At the PET-OMat-S+D3(BJ) (machine-learned potential) level, a 2D form of MoSeTe (space group P3m1) (layer count 1) shows a cleavage energy of 0.58 J/m2.
At the LDA level, the (11-20) surface of Sn2GeSeTe2 (space group P3m1) (4.3 Å film) shows an electron affinity of 4.11 eV.
According to r2SCAN0, the (11-20) face of wurtzite InN (space group P6_3mc) (9.0 Å thick) has a theoretical smallest direct gap of 1.980 eV. Experimentally, bulk InN (P63mc) has a band gap of 0.7 eV (approximate).
According to HSE06, ordered Cd0.5Hg0.5S (space group P3m1) has a theoretical smallest direct gap of 1.226 eV.
According to PBEsol, the (001) face of carobbiite (KF) (5.4 Å thick) has a surface energy of 0.19 J/m2.
According to LDA, the (111) face of Cu2O (space group Pn-3m) (9.7 Å thick) has an ionization energy of 5.20 eV. In the lab, it shows an ionisation energy of 5.78 eV ((111) face, 90 K, 6 eV laser photoemission).
According to PET-OMat-S (machine-learned potential), ZnBi (space group Pbca) has an energy of formation of 0.13 eV/atom.
According to PBEsol, a neutral V_{Nb} center in a sheet of NbS2 (calculated in a cell of 36 atoms) has a work function of 6.12 eV.
At the PBE+D3(BJ) level, TiSn2Se6 (space group C2/m) shows a density of states within about 0.2 eV of the Fermi level of 0.265 states/eV per atom.
According to EAM (force field), FeCo2Ni4 (space group R-3m) has a volume of 11.1 Å³/atom.
According to r2SCAN, the (010) face of Ge2Sb2Te5 (space group Cm) (9.0 Å thick) has a work function of 4.77 eV. As measured, Ge2Sb2Te5 (metastable rock salt, Fm-3m) has a work function of 5.1 eV (film, (111) face, laser photoemission).
According to PBE+rVV10L, the (110) surface of W3Mo2 (space group C2/m) (8.4 Å film) has a work function of 4.34 eV.